| formula | symmetry | system | theory | remark | result | experiment |
|---|---|---|---|---|---|---|
| D022 TiAl3 | - | As_Al defect (site 1 of 2), 1/27 substitution | r²SCAN+rVV10 | - | substitution energy -0.3 eV | - |
| CaCo4Sn6 | - | (001)-oriented film, around 9 Å in thickness, indices relative to the ordered structure's axes, outermost Sn exchanged for Ge | DFT (PBEsol) | - | mean distance to the nearest neighbour 2.506 Å; height between the outermost atoms 8.290 Å; distance from a replaced site to the nearest atom of the rest of the film 2.357 Å | - |
| half-Heusler ZrNiGe | F-43m | (110) surface, 8.2 Å film | r²SCAN+rVV10 | - | electron affinity 3.8 eV | - |
| tetragonal Y2Sc2O | #123 | Sc_Y^{0} defect, relative to the pure elements, supercell of 30 atoms | MACE-MPA-0 (machine-learned potential) | doubtful: it relaxed to a cell whose proportions differ from the given one's by over 8% | formation energy 0.2 eV | - |
| rhombohedral Cs2K2CdAs2 | #166 | - | MS2 | doubtful: it includes the strain energy of another functional's geometry | formation energy -0.4 eV per atom | - |
| cubic NpSe(110) surface | #225 | 6.0 Å thick film | DFT (PBEsol) | - | surface energy 1.3 J/m² | - |
| orthorhombic Rh2CuNiAl2 | #42 | - | HSE06 hybrid DFT | - | density of states within about 0.4 eV of the Fermi level 0.355 states/eV per atom | - |
| wakefieldite (YVO4) | - | - | HSE06 hybrid DFT | - | calculated widest gap near the Fermi level 4.491 eV; calculated gap between filled and empty levels 4.491 eV | band gap = 3.8 eV |
| cubic MnNi3Se4 | #215 | - | DFT (PBEsol) | - | formation energy -0.4 eV per atom | - |
| cubic LiTaCoAl | #216 | Ta_Li^{0} defect, relative to the pure elements, supercell of 32 atoms | DFT (PBEsol) | doubtful | formation energy 2.5 eV | - |
| tetragonal TiS2 | #141 | Mn_Ti defect, 1/8 substitution | WC | - | net spin moment of the cell 2.958 μB; largest spin moment on one atom 2.618 μB | - |
| Rh8Sn | I4/mmm | - | r²SCAN+SOC | - | density of states within about 0.2 eV of the Fermi level 1.510 states/eV per atom | - |
| Na2ThAs2 | P-3m1 | (10-11) surface, 10.3 Å film | r2SCAN meta-GGA | - | ionization potential 4.6 eV | - |
| NbMoSn2S8 | Pmm2 | Ti substituting for Sn (site 2 of 2), 1 in 4 | r²SCAN+SOC | doubtful: it includes the strain energy of another functional's geometry | substitution energy -3.5 eV | - |
| Ta6Nb2CN3 | P2/m | neutral Ta vacancy (site 1 of 3), 24-atom cell, from the pure elements | r2SCAN meta-GGA | - | formation energy 4.1 eV | - |
| SrSnF6 | P312 | neutral Li interstitial, 24-atom cell, from the pure elements | HSE06 hybrid DFT | doubtful: it includes the strain energy of another functional's geometry | formation energy -0.7 eV | - |
| tetragonal Ti2Au | #139 | V_Ti^{0} defect, 27-atom simulation cell | DFT (PBEsol) | - | density of states within about 0.4 eV of the Fermi level 0.873 states/eV per atom | - |
| hexagonal ScTe | #194 | Br_Te defect (site 2 of 2), 1/16 substitution | MS0 | - | substitution energy 0.8 eV | - |
| rhombohedral ZrP | #160 | V_P^{0} defect (site 1 of 2), P-rich limit, 28-atom supercell | HSE06 hybrid DFT | doubtful: it includes the strain energy of another functional's geometry | formation energy 4.0 eV | - |
| cubic ScZrRuFe | #216 | Ta_Zr defect, 1/8 substitution | HSE06 hybrid DFT | doubtful | substitution energy -0.3 eV | - |
| trigonal Al | #157 | V_Al^{0} defect (site 1 of 4), 54-atom simulation cell | HSE06 hybrid DFT | - | density of states within about 0.4 eV of the Fermi level 0.391 states/eV per atom | - |
| MgCN2 | R-3m | Se substituting for Mg, 6.25% Se | HSE06 hybrid DFT | - | lattice constant a 3.298 Å; lattice constant c 14.09 Å; mean distance from the doped site to its 6 nearest neighbours 2.435 Å; change in volume per atom 1.957 % | - |
| cubic MgRh2Al | #225 | O_i^{0} defect, 32-atom simulation cell | r2SCAN meta-GGA | - | density of states within about 0.4 eV of the Fermi level 0.276 states/eV per atom | - |
| tetragonal WMoAl2(110) surface | #99 | 4.6 Å thick film | DFT (PBEsol) | - | density of states within about 0.2 eV of the Fermi level 0.387 states/eV per atom | - |
| MAX-phase Nb2GaC | - | Au_Nb defect, Au doping level: 25% | DFT (PBEsol) | - | density of states within about 0.4 eV of the Fermi level 0.445 states/eV per atom | - |
| monoclinic BaTeO4(001) surface | #14 | 6.8 Å thick film | DFT (PBEsol) | - | ionization potential 5.4 eV | - |
| Sn3PtS6Se2 | P3m1 | Sb substituting for Se (next to 3 Pt), 1 in 6 | r²SCAN+D3(BJ) | doubtful | net spin moment of the cell 0.125 μB; largest spin moment on one atom 0.021 μB | - |
| Na9Ag3Sb4O16 | P2 | - | SevenNet-0 (machine-learned potential) | doubtful: the cell and its end members may not have kept one structure | energy of mixing from Ag3SbO4 and Na3SbO4 in the P4122 structure -0.062 meV/atom | - |
| tetragonal Hf2Ti2BiSb | #107 | - | HISS | - | calculated band gap 0.0 eV | - |
| cubic TiTaMoRh(110) surface | #216 | 6.6 Å thick film | HSEsol+SOC | - | work function 4.7 eV | - |
| trigonal Ga3AlPSb3(11-20) surface | #156 | 8.4 Å thick film | HSE06 hybrid DFT | - | mean distance to the nearest neighbour 2.518 Å; distance between the film's outermost nuclei 7.102 Å; shortest distance between two atoms 2.296 Å | - |
| tetragonal CaSnN2 | #122 | Sn_i^{0} defect, 32-atom simulation cell | HSE03 | - | calculated widest gap near the Fermi level 1.061 eV; calculated gap between filled and empty levels 1.061 eV | undoped CaSnN2 (R-3m): band gap = 2.3 eV (UV-vis diffuse reflectance) |